Simulation summary

Within r²SCAN, a mercury dopant on an indium site in tetragonal LaPd₆In (space group P4/mmm) (1 out of 4) is found to have a lattice constant a of 4.152 Å, a lattice constant c of 8.036 Å, a mean distance from the doped site to its 12 nearest neighbours of 2.868 Å and a change in volume per atom of 0.164 %.
Within r²SCAN, B4P3As (space group Amm2) is found to have a lattice constant a of 3.250 Å, a lattice constant b of 6.500 Å and a lattice constant c of 9.194 Å.
tetragonal Al₈Ge (space group I4/mmm) was studied in r²SCAN, where its lattice constant a equals 8.584 Å and its lattice constant c equals 3.923 Å.
Within PBEsol, SrAg2AlSe4 (space group I222) is found to have a lattice constant a of 6.973 Å, a lattice constant b of 7.022 Å, a lattice constant c of 7.776 Å, a density of 5.637 g/cm³, a mean distance to the nearest neighbour of 2.538 Å and a mean distance from Ag to its 5 nearest neighbours of 2.698 Å.
Within r²SCAN, Au substituting for Ag in AgInGa2 (space group P4/mmm) (1 in 8) is found to have a lattice constant a of 3.102 Å, a lattice constant c of 8.152 Å, a mean distance from the doped site to its 12 nearest neighbours of 2.920 Å and a change in volume per atom of 0.086 %.
Within r²SCAN, triclinic LiMoS₂ (space group P1̄) is found to have a lattice constant a of 6.262 Å, a lattice constant b of 6.645 Å and a lattice constant c of 6.775 Å.
Within r²SCAN, a strontium dopant on a lanthanum site in hexagonal LaIr₂Al₃ (space group P6/mmm) (1 out of 6) is found to have a lattice constant a of 5.541 Å, a lattice constant c of 4.082 Å, a mean distance from the doped site to its 18 nearest neighbours of 3.376 Å and a change in volume per atom of 0.180 %.
F substituting for O (5-fold site) in Rb2Sb2Al2O7 (space group P-3m1) (1 in 14) was studied in HSE06, where its lattice constant a equals 5.724 Å, its lattice constant c equals 8.391 Å, its mean distance from the doped site to its 2 nearest neighbours equals 2.236 Å and its change in volume per atom equals -0.515 %.
A selenium dopant on an oxygen site (next to 1 Ge) in hexagonal Bi₂Ge₃O₉ (space group P6₃/m) (1 out of 18) was studied in r²SCAN, where its lattice constant a equals 7.119 Å, its lattice constant c equals 10.20 Å, its mean distance from the doped site to its nearest neighbour equals 2.281 Å and its change in volume per atom equals 5.571 %.
A gold dopant on a magnesium site in orthorhombic MgZn₂Se₂Te (space group Imm2) (1 out of 5) was studied in HSE06, where its lattice constant a equals 4.094 Å, its lattice constant b equals 12.71 Å, its lattice constant c equals 6.011 Å, its mean distance from the doped site to its 4 nearest neighbours equals 2.654 Å and its change in volume per atom equals -0.547 %.
A bismuth dopant on a zinc site (site 2 of 3) in trigonal Be₄CdZn₃Te₈ (space group P3m1) (doped with 11.1% bismuth) was studied in r²SCAN, where its lattice constant a equals 4.195 Å, its lattice constant c equals 28.27 Å, its mean distance from the doped site to its 4 nearest neighbours equals 3.012 Å and its change in volume per atom equals 2.241 %.
Within r²SCAN, tetragonal RuRh₂Al₃ (space group P4/mmm) is found to have a lattice constant a of 2.980 Å and a lattice constant c of 8.920 Å.
Within HSE06, rhombohedral TlInBr₃ (space group R3) is found to have a lattice constant a of 8.046 Å and a lattice constant c of 20.35 Å.
Within r²SCAN, trigonal GaAl₅As₃Sb₃ (space group P3m1) is found to have a lattice constant a of 4.193 Å and a lattice constant c of 20.57 Å.
A titanium dopant on a bismuth site in eulytine (bismuth orthosilicate) (1 out of 8) was studied in HSE06, where its lattice constant a equals 10.28 Å, its mean distance from the doped site to its 3 nearest neighbours equals 1.914 Å and its change in volume per atom equals -2.299 %.
A phosphorus dopant on an antimony site in trigonal Ba₆PtSb₂ (space group P31m) (1 out of 6) was studied in r²SCAN, where its lattice constant a equals 9.048 Å, its lattice constant c equals 4.965 Å, its mean distance from the doped site to its 9 nearest neighbours equals 3.518 Å and its change in volume per atom equals -2.073 %.
Within r²SCAN, a boron dopant on a nitrogen site in hexagonal Sr₃MnN₃ (space group P6₃/m) (1 out of 12) is found to have a lattice constant a of 7.688 Å, a lattice constant c of 5.284 Å, a mean distance from the doped site to its nearest neighbour of 1.796 Å and a change in volume per atom of 2.362 %.
cubic MnZn (space group Pm3̄m) was studied in PBEsol, where its lattice constant a equals 2.942 Å, its density equals 7.849 g/cm³, its mean distance to the nearest neighbour equals 2.548 Å and its mean distance from Zn to its 8 nearest neighbours equals 2.548 Å. Experimentally, it has a = 3.07 Å (diffraction).
tetragonal BaCu₂GaSe₄ (space group I4̄2m) was studied in r²SCAN, where its lattice constant a equals 6.747 Å and its lattice constant c equals 8.486 Å.
Within r²SCAN, monoclinic BaSn₅Te₆ (space group C2/m) is found to have a lattice constant a of 8.024 Å, a lattice constant b of 13.77 Å and a lattice constant c of 7.950 Å.
YSc2N (space group R-3m) was studied in PBEsol, where its lattice constant a equals 3.238 Å and its lattice constant c equals 25.14 Å.
Within r²SCAN, Cr substituting for Mn (next to 6 Co and 2 Mn) in Mn4Co3 (space group R-3) (1 in 16) (remark: doubtful) is found to have a lattice constant a of 10.83 Å, a lattice constant c of 4.973 Å, a mean distance from the doped site to its 8 nearest neighbours of 2.434 Å and a change in volume per atom of 0.567 %.
orthorhombic TaMoTe₄ (space group Pmn2₁) was studied in r2SCAN+D3(BJ), where its lattice constant a equals 3.540 Å, its lattice constant b equals 6.493 Å, its lattice constant c equals 13.49 Å, its density equals 8.432 g/cm³, its mean distance to the nearest neighbour equals 2.759 Å and its mean spacing of the layers equals 6.745 Å.
Within r²SCAN, trigonal Ru₂CoAl₃ (space group P3̄m1) is found to have a lattice constant a of 4.152 Å, a lattice constant c of 5.091 Å, a density of 7.471 g/cm³, a mean distance to the nearest neighbour of 2.514 Å and a shortest distance between two atoms of 2.501 Å.
trigonal silver hydrogen phosphate (Ag₂HPO₄) (space group P3₁12) was studied in r²SCAN, where its lattice constant a equals 6.321 Å and its lattice constant c equals 8.621 Å. As measured, it has a = 6.19, c = 9.015 Å (diffraction).
Within r²SCAN, Ga substituting for Cd in Pb3CdSeTe3 (space group Pmmm) (1 in 4) is found to have a lattice constant a of 4.451 Å, a lattice constant b of 6.372 Å, a lattice constant c of 8.937 Å and a change in volume per atom of -0.312 %.
Within r²SCAN, a tellurium dopant on an iodine site in rhombohedral Mo₃S₃I (space group R3̄) (1 out of 4) is found to have a lattice constant a of 9.672 Å, a lattice constant c of 10.56 Å, a mean distance from the doped site to its 3 nearest neighbours of 2.739 Å and a change in volume per atom of -1.175 %.
Within PBEsol, Mn substituting for Ti (6-fold site) in Ti3Nb3Si4 (space group Amm2) (1 in 9) is found to have a lattice constant a of 3.437 Å, a lattice constant b of 9.404 Å, a lattice constant c of 9.297 Å, a mean distance from the doped site to its 6 nearest neighbours of 2.516 Å and a change in volume per atom of -0.928 %.
A gallium dopant on a tin site in orthorhombic LaIr₂SnSb (space group Cmme) (1 out of 6) was studied in r²SCAN, where its lattice constant a equals 6.241 Å, its lattice constant b equals 6.234 Å, its lattice constant c equals 11.03 Å, its mean distance from the doped site to its 4 nearest neighbours equals 2.589 Å and its change in volume per atom equals -1.096 %.
A cadmium dopant on a cobalt site (site 2 of 2) in triclinic cobalt pyroborate (Co₂B₂O₅) (space group P1̄) (1 out of 8) was studied in HSE06, where its lattice constant a equals 3.217 Å, its lattice constant b equals 6.197 Å, its lattice constant c equals 9.384 Å, its mean distance from the doped site to its 6 nearest neighbours equals 2.269 Å and its change in volume per atom equals 2.822 %.
Within r²SCAN, orthorhombic ZrTaCr₂O₈ (space group Cmmm) is found to have a lattice constant a of 6.534 Å, a lattice constant b of 6.545 Å and a lattice constant c of 6.162 Å.
Within r²SCAN, orthorhombic TiTaW₂ (space group Imm2) is found to have a lattice constant a of 3.194 Å, a lattice constant b of 4.536 Å, a lattice constant c of 9.128 Å, a density of 14.98 g/cm³, a mean distance to the nearest neighbour of 2.723 Å and a shortest distance between two atoms of 2.668 Å.